{"compound": "Sn₂InAu₇Sb₂", "space_group": "Fmmm", "system": "silver incorporated on the gold sublattice (6-fold site), substitution level 1/14", "method": "PBEsol", "density of states within about 0.4 eV of the Fermi energy [states/eV per atom]": 0.441}
{"compound": "Ti₅Sb₃", "space_group": "P6₃/mcm", "system": "hafnium incorporated on the titanium sublattice (8-fold site), substitution level 1/20", "method": "r²SCAN", "density of states within about 0.4 eV of the Fermi energy [states/eV per atom]": 0.742, "spin polarisation of the electronic states near the Fermi level [%]": 14.04, "total spin moment ms of the cell [μB]": 6.983, "largest local spin magnetic moment μ_spin [μB]": 0.550}
{"compound": "NiPdTaTe₃", "space_group": "P2₁/m", "method": "PET-OMat-S (machine-learned potential)", "remark": "doubtful: it includes the strain energy of another functional's geometry", "ΔEf [eV per atom]": -0.39}
{"compound": "Rh₆Ti₂B", "space_group": "Fm3̄m", "system": "(111) surface plane, film 18.0 angstroms in thickness", "method": "SCAN+rVV10", "remark": "doubtful: it includes the strain energy of another functional's geometry", "surface formation energy [J m⁻²]": 2.74}
{"compound": "ZnSnSSe", "space_group": "R3m", "system": "two-dimensional crystal, 1-layer slab", "method": "LDA", "remark": "doubtful: it includes the strain energy of another functional's geometry", "ΔEf [eV per atom]": -0.42}
{"compound": "B20 CoSi", "space_group": "P213", "system": "Ti substituting for Co, 1 in 16", "method": "LAK", "remark": "doubtful: the moment doesn't fit the electron count, so bands are partly filled on this k-mesh", "theoretical occupied-unoccupied gap [eV]": 0.000}
{"compound": "LiSc2NbN4", "space_group": "Fmm2", "system": "O substituting for N (next to 1 Li, 1 Nb and 4 Sc), 1 in 16", "method": "rVV10", "remark": "doubtful: it includes the strain energy of another functional's geometry", "substitution energy [eV]": -2.94}
{"compound": "2H-gallium phosphide", "system": "iridium incorporated on the gallium sublattice, substitution level 1/18", "method": "BLYP", "theoretical largest energy gap near the Fermi level [eV]": 0.485, "theoretical occupied-unoccupied gap [eV]": 0.000, "lab value": "GaP (P63mc): band gap = 2.19 eV (nanostructure, film, 10 K, photoluminescence excitation)"}
{"compound": "Pt2Cu3", "space_group": "Pm", "system": "neutral Cu vacancy (site 5 of 6), 30-atom cell, Cu-rich", "method": "HSE06", "remark": "doubtful: it includes the strain energy of another functional's geometry", "energy of formation [eV]": 1.41}
{"compound": "SnGa₃Pt₄Sr₂", "space_group": "P4̄m2", "system": "cadmium incorporated on the tin sublattice, substitution level 1/4", "method": "HSE06", "density of states within about 0.4 eV of the Fermi energy [states/eV per atom]": 0.398}
{"compound": "barium titanate", "space_group": "P2₁/m", "system": "(001) surface plane, film 12.6 angstroms in thickness", "method": "PBEsol", "EA [eV]": 1.55, "lab value": "BaTiO3 (P4mm): electron affinity = 3.82 eV"}
{"compound": "ordered Ga₀.₅Al₀.₅Bi", "space_group": "R3m", "system": "(112̄0) surface plane, film 6.7 angstroms in thickness", "method": "HISS", "remark": "doubtful", "theoretical smallest direct gap [eV]": 0.732}
{"compound": "ZnAg₂GeTe₄", "space_group": "I4̄2m", "system": "neutral zinc-on-germanium antisite defect, 32-atom simulation cell, with respect to the elemental phases", "method": "PET-MAD-S 1.6 (machine-learned potential)", "energy of formation [eV]": -0.61}
{"compound": "Y2RhAl8", "space_group": "P4/mmm", "system": "neutral He interstitial, 33-atom cell, from the pure elements", "method": "r²SCAN", "energy of formation [eV]": 1.39}
{"compound": "ordered Si₀.₅Ge₀.₅", "space_group": "Imm2", "system": "neutral silicon-on-germanium antisite defect (next to 3 Ge and 1 Si), 32-atom supercell, Si-rich conditions", "method": "SevenNet-0 (machine-learned potential)", "energy of formation [eV]": 0.01}
{"compound": "AgMoZr₆", "space_group": "C2/m", "system": "tungsten incorporated on the molybdenum sublattice, substitution level 1/4", "method": "r²SCAN", "cell length a [Å]": 6.669, "unit-cell parameter b [Å]": 6.671, "unit cell dimension c [Å]": 8.315, "mean distance between the dopant and its 8 nearest neighbours [Å]": 2.911, "relative change in mean atomic volume [%]": 0.073}
{"compound": "AlCr₄V", "space_group": "P4/mmm", "system": "(101) surface plane, film 8.2 angstroms in thickness", "method": "SevenNet-l3i5 (machine-learned potential)", "surface formation energy [J m⁻²]": 3.08}
{"compound": "UAsS", "space_group": "I4/mmm", "method": "PBEsol+SOC", "remark": "doubtful", "density of states within about 0.2 eV of the Fermi energy [states/eV per atom]": 1.304, "largest local spin magnetic moment μ_spin [μB]": 1.421, "max. abs. orbital moment on a single atom [μB]": 1.825, "lab value": "UAsS (P4/nmm): ordered moment = 1.14 μB (for U, neutron diffraction)"}
{"compound": "ZnLiCl₃", "system": "neutral chlorine vacancy defect (4-fold site) in a sheet, 40-atom supercell", "method": "PBEsol", "total spin moment ms of the cell [μB]": 1, "largest local spin magnetic moment μ_spin [μB]": 0.209}
{"compound": "PdPt₈", "space_group": "I4/mmm", "system": "(110) surface plane, film 5.9 angstroms in thickness", "method": "HSE06", "theoretical VBM–CBM gap [eV]": 0.00}
{"compound": "Fe₃Y₂Si", "space_group": "P6₃/mmc", "system": "(101̄0) surface plane, film 8.8 angstroms in thickness", "method": "HSE06", "net magnetic moment μ [μB per atom]": 1.21}
{"compound": "CuS₂C₂O₆F₆", "space_group": "P1̄", "method": "HSE06+D3(BJ)", "hole effective mass (harmonic mean over directions) [m₀]": 2.745, "largest local spin magnetic moment μ_spin [μB]": 0.825}
{"compound": "Nb2V2C3", "space_group": "R3m", "system": "B substituting for C (site 1 of 3), 1 in 12", "method": "optB88-vdW", "remark": "doubtful: it includes the strain energy of another functional's geometry", "substitution energy [eV]": 0.47}
{"compound": "NiY₆Br₁₀", "space_group": "P1̄", "system": "selenium incorporated on the bromine sublattice (site 4 of 5), substitution level 1/20", "method": "HSE06", "cell length a [Å]": 7.319, "unit-cell parameter b [Å]": 9.112, "unit cell dimension c [Å]": 9.118, "mean distance between the dopant and its 2 nearest neighbours [Å]": 2.642, "relative change in mean atomic volume [%]": -0.235}